La6Cu2ZnAg3 (I4mm)
functional: SevenNet-l3i5 (machine-learned potential)
lowest optical phonon at the zone centre (negative if imaginary): 37.27 cm⁻¹

In3GaTe3Se (Cm), +1.5% uniaxial strain parallel to [010]
functional: PBEsol
density of states within about 0.2 eV of the Fermi level: 0.416 states/eV per atom
energy relative to the unstrained cell: 0.688 meV/atom
uniaxial stress, positive in tension: 0.575 GPa

L12 Mn3Ge (Pm-3m), (111) biaxial strain, ε∥ = +1.6%, ε⊥ = 0
functional: PBEsol+DMFT
largest lasting moment of a d shell in the paramagnet: 3.024 μB
largest instantaneous moment of a d shell: 3.327 μB

WV2O6 (P4_2/mnm), +1.5% uniaxial strain parallel to [100]
functional: PET-OMat-S (machine-learned potential)
volume: 11.3 Å³ per atom
expt.: unstrained WV2O6 (P42/mnm): volume = 10.54 Å³/atom (diffraction)

YAl2BP4 (Imm2)
functional: MACE-MPA-0 (machine-learned potential)
volume: 19.9 Å³ per atom

Ba3CaHf2S8 (P-3m1)
functional: r2SCAN
mean electron effective mass: 0.46 electron masses

C10H14O4Pt (P-1)
functional: rVV10
volume: 9.2 Å³ per atom
expt.: volume = 9.54 Å³/atom (200 K, diffraction)

SrCu2O2 (I4_1/amd)
functional: DD-r²SCANH
computed band gap: 3.50 eV
expt.: band gap = 3.34 eV (polycrystal, spectroscopic ellipsometry)

Ba4Ga (I4/m)
functional: HSE06
elastic constant C33: 31.54 GPa
elastic constant C44: 8.84 GPa
Poisson's ratio (Hill average): 0.251
longitudinal speed of sound in a polycrystal: 2.281 km/s
transverse speed of sound in a polycrystal: 1.316 km/s
elastic Debye temperature: 116.6 K

WMoS6 (P3m1)
functional: PET-OMAD-S (machine-learned potential)
lowest optical phonon at the zone centre (negative if imaginary): -73.50 cm⁻¹

Ca2V3O8 (C2/m)
functional: r2SCAN
volume: 12.0 Å³ per atom

MnAg3 (Pm-3m), using the MnPt3 cell parameters
functional: r2SCAN
mean distance to the nearest neighbour: 2.766 Å
mean distance from the Ag site to its 12 nearest neighbours: 2.766 Å

LuNi4Ga2Al (R-3m)
functional: MS-PBEl
density of states within about 0.2 eV of the Fermi level: 0.480 states/eV per atom

Gd2CrO6 (I-42m), on the lattice of Gd2MoO6
functional: MVS
largest spin moment on one atom: 6.754 μB

Hf4TiSe8Te2 (P3m1)
functional: rev-vdW-DF2
formation energy: -1.19 eV per atom

ScNb3C2P2 (P3m1), +1% uniaxial strain parallel to [1-100]
functional: PBEsol+DMFT
largest lasting moment of a d shell in the paramagnet: 0.083 μB
largest instantaneous moment of a d shell: 1.685 μB
mass enhancement of the quasiparticles: 1.064

C10H6Cl2N2S2 (P-1), P = 3 GPa
functional: r2SCAN
hole mass (harmonic mean over directions): 3.972 m_e

α-GeSe (Pnma), +3% (001) biaxial strain
functional: rev-vdW-DF2
computed smallest direct gap: 0.742 eV
expt.: unstrained GeSe (orthorhombic layered, Pnma): smallest direct gap = 1.21 eV (300 K, photoreflectance)

Hf2Pd2SiGe3 (Amm2)
functional: PBEsol
density of states within about 0.2 eV of the Fermi level: 0.368 states/eV per atom

SnSSe (Ima2)
functional: MGGAC
computed band gap: 2.69 eV
expt.: SnSSe (alloy, P-3m1): band gap = 1.59 eV (nanostructure, diffuse reflectance)

CoCuIn (I4mm), P = 8 GPa
functional: optB88-vdW
volume: 13.6 Å³ per atom

L12 Ni3Fe, +1.5% (111) biaxial strain
functional: rMS-RPBEl
density of states within about 0.2 eV of the Fermi level: 0.647 states/eV per atom
mean Fermi velocity: 3.642 10⁵ m/s
spin polarisation near the Fermi level: -57.75 %
largest spin moment on one atom: 3.090 μB
energy relative to the unstrained cell: 5.809 meV/atom
mean in-plane stress, positive in tension: 6.177 GPa
expt.: unstrained Fe0.25Ni0.75 (Pm-3m): ordered moment = 3.1 μB (single crystal, for Fe, 300 K, atomically ordered, neutron scattering)

β-Cr2N (P-31m)
functional: MS-B86bl
density of states within about 0.2 eV of the Fermi level: 1.019 states/eV per atom

LaPdZn2Si (Imm2)
functional: PET-OMAD-S (machine-learned potential)
remark: doubtful: it relaxed to a cell whose proportions differ from the given one's by over 8%
formation energy: -0.63 eV per atom

MgK2SnS4 (P-42m), using the MgAg2SnS4 cell parameters
functional: HSE06
computed band gap: 2.90 eV

In2BiTe (P4/mmm)
functional: PET-OMat-S (machine-learned potential)
shear modulus (Hill average): 12.83 GPa
Young's modulus (Hill average): 34.11 GPa
elastic constant C11: 51.08 GPa
elastic constant C12: 42.39 GPa
elastic constant C13: 7.86 GPa
elastic constant C33: 81.47 GPa

Hf5Ga2C3 (R-3m), +1.6% (10-10) biaxial strain
functional: PBEsol
volume: 15.6 Å³ per atom

Cu3Rh2PtNi2 (Cm)
functional: PBEsol
formation energy: 0.03 eV per atom

BaYLiTe3 (P2_1/m)
functional: MACE-MPA-0 (machine-learned potential)
shear modulus (Hill average): 17.44 GPa
Young's modulus (Hill average): 43.86 GPa
Poisson's ratio (Hill average): 0.257
longitudinal speed of sound in a polycrystal: 3.278 km/s
transverse speed of sound in a polycrystal: 1.874 km/s
elastic Debye temperature: 190.8 K

Sn2ZrSSe5 (P3m1)
functional: r²SCAN+rVV10
density: 5.435 g/cm³
mean distance to the nearest neighbour: 2.676 Å
lattice constant a: 3.793 Å
lattice constant c: 18.53 Å
mean distance from the Zr site to its 6 nearest neighbours: 2.643 Å

Ru2Al2Co (R3m)
functional: BEEF-vdW
net magnetic moment: 0.19 μB per atom

Bi2O2Se (I4/mmm), -2.4% uniaxial strain parallel to [100]
functional: PBEsol+D3(BJ)
computed band gap: 0.34 eV